Crystal, Space group, Case, Functional, Remark, Result, expt.
NbCo2, P63/mmc, -1.6% biaxial strain in the (0001) plane, r2SCAN meta-GGA, doubtful, net magnetic moment μ 0.82 μB per atom, -
chalcopyrite SnZnAs2, -, under uniaxial strain of +0.8% in the [110] direction, PET-OMAD-S (machine-learned potential), -, cell volume per atom 25.1 Å³ per atom, unstrained SnZnAs2 (I-42d): volume 25.04 Å³/atom (diffraction)
NbTaPbBaO6, F-43m, -, MACE-MPA-0 (machine-learned potential), -, longitudinal wave velocity of the polycrystalline aggregate 5.385 km/s; polycrystalline transverse sound velocity 2.640 km/s; Debye temperature from elastic constants 365.4 K, -
ordered In0.75Ga0.25Se, R3m, (0001)-plane biaxial strain: +1%, HSE06+D3, -, calculated smallest valence-to-conduction band gap at the same k-point 1.012 eV; E_strain 1.328 meV per atom; mean in-plane stress σ_∥ (positive = tensile) 0.807 GPa, -